DFT results

formula; symmetry; case; functional; remark; result; expt.
MgZnAl4O8; Cm; -0.75% (001) biaxial strain; GGA-PBE; -; theoretical band gap 3.30 eV; -
Nd4NiIn; F-43m; -; GGA-PBE; -; lattice constant a 14.00 Å; -
MgCdZn2S4; P3m1; +3% [0001] uniaxial strain; GGA-PBEsol; -; mean transverse strain -0.850 %; -
Ba2LaAl3O9; P-3m1; -; PET-OMat-S (machine-learned potential); -; lowest optical phonon at the zone centre (negative if imaginary) 90.15 cm⁻¹; -
SnSiC2; P63mc; -; GW (G0W0@PBE); -; theoretical band gap 2.25 eV; -
Ni5Te8; P-3m1; +1.6% (11-20) biaxial strain; GGA-PBE; -; volume 22.3 Å³ per atom; -
NbReSn2S8; Pmm2; -; LDA; -; density of states within about 0.4 eV of the Fermi level 0.366 states/eV per atom; -
HfNb2N3; P-3m1; P = 7.5 GPa; optB88-vdW; -; density of states within about 0.2 eV of the Fermi level 0.422 states/eV per atom; -
kesterite-type Cu2ZnSnS4; -; -0.75% [001] uniaxial strain; GGA-PBEsol; -; "lattice constant a 5.392 Å; lattice constant c 10.68 Å; density 4.700 g/cm³; mean distance to the nearest neighbour 2.301 Å; shortest distance from Cu to its first shell of neighbours 2.273 Å; longest distance from Cu to its first shell of neighbours 2.275 Å"; "unstrained Cu2ZnSnS4 (kesterite, I-4): density = 4.564 g/cm³ (300 K, X-ray); unstrained Cu2ZnSnS4 (tetragonal, I-4): a = 5.435 Å"
Al2BN3; P3m1; -; GGA-PBEsol; -; hole mass (harmonic mean over directions) 0.826 m_e; -
Ti2VWSi8; C222; -2% biaxial strain in the (001) plane; r²SCAN; doubtful; energy relative to the unstrained cell 15.32 meV/atom; -
LaAgOS; P3m1; -; LDA; -; volume 20.8 Å³ per atom; LaAgOS (P4/nmm): volume = 18.53 Å³/atom (diffraction)
rhombohedral CdSnO3; -; +3% equibiaxial strain in (10-10), other strain components zero; GGA-PBEsol; -; theoretical smallest direct gap 0.835 eV; unstrained CdSnO3 (ilmenite, R-3): band gap = 3.07 eV
InN; -; +1% (11-20) biaxial strain; PW91; -; lowest optical phonon at the zone centre (negative if imaginary) 77.16 cm⁻¹; -
Ru2IrCuAl4; Pmmm; -; GGA-PBE; -; longest distance from Cu to its first shell of neighbours 3.046 Å; -
SrAl2ZrO6; R32; -; GGA-PBEsol; -; formation energy -3.11 eV per atom; -
NaVO2; R-3m; on the lattice of NaCrO2; rSCAN; -; "density of states within about 0.2 eV of the Fermi level 0.213 states/eV per atom; mean Fermi velocity 0.996 10⁵ m/s; spin polarisation near the Fermi level 100 %; largest spin moment on one atom 1.848 μB"; unstrained NaVO2 (C2/m): ordered moment = 0.98 μB (powder, for V)
ZnSiN2; R-3m; -; optB88-vdW; -; lowest optical phonon at the zone centre (negative if imaginary) 93.79 cm⁻¹; -
cubic CsPbBr3; Pm-3m; -; r²SCAN; -; lowest optical phonon at the zone centre (negative if imaginary) 12.67 cm⁻¹; -
PtS2; P-3m1; -; rVV10; without LO-TO splitting; highest zone-center phonon frequency 318 cm⁻¹; PtS2 (P-3m1): highest zone-centre phonon = 343 cm⁻¹ (film, Raman)
Mn2Co3Ni3; Pmm2; +4.5% shear strain between [100] and [001]; GGA-PBEsol; -; "mean distance to the nearest neighbour 2.399 Å; shortest distance from Ni to its first shell of neighbours 2.409 Å; longest distance from Ni to its first shell of neighbours 2.513 Å"; -
AlBN2; P3m1; -2% (0001) biaxial strain; GGA-PBEsol; without LO-TO splitting; highest zone-center phonon frequency 1156 cm⁻¹; -
Al3NPAs; P3m1; -; PET-MAD-S 1.6 (machine-learned potential); -; formation energy -0.62 eV per atom; -
CdSnTe3; R3m; -; GGA-PBE; -; density of states within about 0.2 eV of the Fermi level 0.575 states/eV per atom; -
GeCO4; F-43m; -; SevenNet-l3i5+D3(BJ) (machine-learned potential); -; "shear modulus (Hill average) 22.08 GPa; Young's modulus (Hill average) 63.35 GPa; elastic constant C11 179.4 GPa; elastic constant C12 153.5 GPa; elastic constant C44 31.57 GPa; Poisson's ratio (Hill average) 0.435"; -
Hf2Ti2NbN5; Cm; +1% [001] uniaxial strain; GGA-PBEsol; -; "longest distance from N to its first shell of neighbours 2.309 Å; mean transverse strain -0.208 %"; -
hexagonal WN; P-6m2; -; SevenNet-l3i5 (machine-learned potential); -; lowest optical phonon at the zone centre (negative if imaginary) 216.5 cm⁻¹; -
BaSr3VO6; R-3c; -; PBE+U; -; net magnetic moment 0.09 μB per atom; -
CaMg; Pm-3m; -; GGA-PBEsol; -; formation energy -0.09 eV per atom; -
CsSnClI2; Pmmm; -; GGA-PBE; -; longest distance from Cl to its first shell of neighbours 2.766 Å; -
cubic perovskite BaTiO3; -; +1% [001] uniaxial strain; GGA-PBE; -; mean electron effective mass 0.62 electron masses; unstrained BaTiO3 (phase not stated): electron mass = 10 m_e (smallest effective mass, slightly oxygen-deficient)
BiLaO3; R3c; -; PET-OMat-S (machine-learned potential); -; volume 17.5 Å³ per atom; -